{"compound": "RhAsSe", "space_group": "Pbca, #61", "method": "r²SCAN+rVV10", "mean atomic volume [Å3/atom]": 17.9}
{"compound": "GaAl3As4", "space_group": "P-43m", "method": "r2SCAN", "mean atomic volume [Å3/atom]": 22.8}
{"compound": "LiSb2Se4", "space_group": "Fd-3m", "method": "r²SCAN+rVV10", "mean atomic volume [Å3/atom]": 26.4}
{"compound": "Ca2GaSiAs", "space_group": "P63/mmc", "method": "HSE06", "mean atomic volume [Å3/atom]": 24.7}
{"compound": "Ta2BBi", "space_group": "Cmcm, #63", "method": "r2SCAN", "mean atomic volume [Å3/atom]": 18.5}
{"compound": "LaSc(BO3)2", "space_group": "R-3, #148", "method": "HSE06", "mean atomic volume [Å3/atom]": 11.8}
{"compound": "Li3SrNiBi5", "space_group": "P4/nmm, #129", "method": "r²SCAN+rVV10", "mean atomic volume [Å3/atom]": 25.9}
{"compound": "TaCu3Po4", "space_group": "Fmm2", "method": "r2SCAN", "mean atomic volume [Å3/atom]": 28.5}
{"compound": "Cs2HgGe4Te8", "space_group": "I-42m, #121", "method": "r²SCAN+rVV10", "mean atomic volume [Å3/atom]": 41.9}
{"compound": "NiCrO2", "space_group": "P21/m, #11", "method": "r2SCAN", "mean atomic volume [Å3/atom]": 10.8}
{"compound": "H-LaBO3", "method": "r2SCAN", "mean atomic volume [Å3/atom]": 12.9, "measured": "volume 12.86 Å³/atom (diffraction)"}
{"compound": "BaWRe2N6", "space_group": "Amm2, #38", "method": "r2SCAN", "mean atomic volume [Å3/atom]": 14.4}
{"compound": "Hg2SbAs2P", "space_group": "P21", "method": "r2SCAN", "mean atomic volume [Å3/atom]": 28.3}
{"compound": "ZrTe", "space_group": "P4/nmm, #129", "method": "r²SCAN+D4", "mean atomic volume [Å3/atom]": 25.7, "measured": "ZrTe (P-6m2): volume 23.68 Å³/atom (diffraction)"}
{"compound": "Cs4BeBi2", "space_group": "R-3m, #166", "method": "r²SCAN+rVV10", "mean atomic volume [Å3/atom]": 51.3}
{"compound": "Zr2NbBeB5", "space_group": "P3m1, #156", "method": "r2SCAN", "mean atomic volume [Å3/atom]": 10.2}
{"compound": "Tl4Ge8S3", "space_group": "R-3m, #166", "method": "r²SCAN+rVV10", "mean atomic volume [Å3/atom]": 25.8}
{"compound": "Sr3Nb4O8Te", "space_group": "P21/m, #11", "method": "PBEsol", "mean atomic volume [Å3/atom]": 15.3}
{"compound": "Na3Ag2AuS3", "space_group": "Cmcm, #63", "method": "r²SCANh", "mean atomic volume [Å3/atom]": 27.8}
{"compound": "Tc3Ge", "space_group": "P63/mmc, #194", "system": "treated as non-magnetic", "method": "r2SCAN", "mean atomic volume [Å3/atom]": 14.2}
{"compound": "Cu3Zn2Ga", "space_group": "P4/mmm, #123", "method": "PBEsol", "mean atomic volume [Å3/atom]": 12.6}
{"compound": "FeZn3", "space_group": "R-3m, #166", "method": "r2SCAN", "mean atomic volume [Å3/atom]": 13.1}
{"compound": "Tl2In", "space_group": "P21/m, #11", "method": "optB86b-vdW", "mean atomic volume [Å3/atom]": 28.8}
{"compound": "BaMg7Al4Te14", "space_group": "Cm, #8", "method": "r²SCANh", "mean atomic volume [Å3/atom]": 34.1}